Calculated properties

| formula | symmetry | experiment | functional | result |
|---|---|---|---|---|
| Sc-Cu-Al compound ScCu₂Al | Fm3̄m, cubic | - | PBE | volume 15.0 Å³/atom |
| LiTiO(PO4) | P-1 | volume = 10.91 Å³/atom (diffraction) | r2SCAN | volume 10.8 Å³/atom |
| dysprosium ruthenium boride (DyRu₃B₂) | P6/mmm, hexagonal | - | r2SCAN | density 10.35 g/cm³; energy above competing phases 1 meV/atom; states at Fermi level 0.60 per eV per atom |
| La₂ON | R3̄m, rhombohedral | - | r2SCAN | computed band gap 0.00 eV |